Within HSE06, Ge1 Sc2 Te4 [R-3m] is found to have a theoretical minimum direct energy gap of 1.53 eV and a theoretical fundamental gap including spin–orbit effects of 1.13 eV.
Ac1 O4 V1 [I4_1/a] was studied in HSE06, where its theoretical minimum direct energy gap equals 4.92 eV.
Within HSE06, BaBAsO5 [P3121] is found to have a theoretical minimum direct energy gap of 5.82 eV.
Within HSE06, LiGeSbTe3 [P3m1] is found to have a theoretical minimum direct energy gap of 1.19 eV.
Within HSE06, As1 Ge2 Hg2 P3 [C2] is found to have a theoretical minimum direct energy gap of 0.49 eV.
As2 Ge3 Se6 [R-3m] was studied in HSE06, where its theoretical minimum direct energy gap equals 0.59 eV.
As14 Ba3 [P2_1/c] was studied in HSE06, where its theoretical minimum direct energy gap equals 1.90 eV.
Na4 O6 [R3c] was studied in HSE06, where its theoretical minimum direct energy gap equals 0.24 eV.
Within HSE06, cubic cerium(IV) oxide is found to have a theoretical minimum direct energy gap of 3.78 eV and a mass per unit volume of 7.28 g/cm3. In experiments on it, the smallest direct gap is 3.37 eV (fluorite, powder, diffuse reflectance) and the density is 7.2 g/cm³ (theoretical (fully dense)).
Li3BN2 (lithium nitridoborate) [P2_1/c] was studied in HSE06, where its theoretical minimum direct energy gap equals 4.80 eV.
Li4 P4 Sr3 [Immm] was studied in LAK, where its theoretical minimum direct energy gap equals 0.77 eV and its theoretical fundamental gap including spin–orbit effects equals 0.70 eV.
Mg6VO8 [Fm-3m] was studied in HSE06, where its theoretical minimum direct energy gap equals 2.95 eV, its mass per unit volume equals 3.65 g/cm3 and its E_hull (compound itself excluded from the hull) equals 36 meV per atom.
ilmenite-type ZnGeO3 [R-3] was studied in HSE06, where its theoretical minimum direct energy gap equals 4.61 eV.
As4 Se8 Si1 [F-43m] was studied in HSE06, where its theoretical minimum direct energy gap equals 1.75 eV.
Cd2 Cu1 Ga1 Te4 [I-42m] was studied in HSE06, where its theoretical minimum direct energy gap equals 1.34 eV.
Within HSE06, LiAlO2 (lithium metaaluminate) [P4_12_12] is found to have a theoretical minimum direct energy gap of 6.55 eV.
Within HSE06, BiCl3 (bismuth trichloride) [R3m] is found to have a theoretical minimum direct energy gap of 4.99 eV.
Within HSE06, Mg2SiO4 (magnesium orthosilicate) [Cmc2_1] is found to have a theoretical minimum direct energy gap of 6.75 eV. In experiments on Mg2SiO4 (forsterite, Pnma), the band gap is 8.7 eV (300 K, normal-incidence specular reflectance).
Ba1 Cd1 S2 [Pnma] was studied in r2SCANh, where its theoretical minimum direct energy gap equals 2.87 eV, its mass per unit volume equals 4.77 g/cm3 and its E_hull (compound itself excluded from the hull) equals 17 meV per atom.
rock salt barium monoxide was studied in HSE06, where its theoretical minimum direct energy gap equals 3.27 eV. Measurements on it find a smallest direct gap of 3.98 eV (NaCl type, single crystal, 2 K, direct gap at X point).
Be1 K2 S2 [Ibam] was studied in HSE06, where its theoretical minimum direct energy gap equals 4.66 eV.
Magnéli phase V5O9 [P-1] was studied in HSE06, where its theoretical minimum direct energy gap equals 1.58 eV, its mass per unit volume equals 4.67 g/cm3 and its E_hull (compound itself excluded from the hull) equals 12 meV per atom. Experiment gives it a band gap of 0.2 eV.
NaBaP3O9·3H2O [P-1] was studied in r2SCAN0, where its theoretical minimum direct energy gap equals 8.46 eV, its mass per unit volume equals 2.78 g/cm3 and its E_hull (compound itself excluded from the hull) equals 36 meV per atom. In experiments on it, the density is 2.771 g/cm³ (single crystal, X-ray density).
Mg2AlSbN4 [Pmn21] was studied in HSE06, where its theoretical minimum direct energy gap equals 3.10 eV.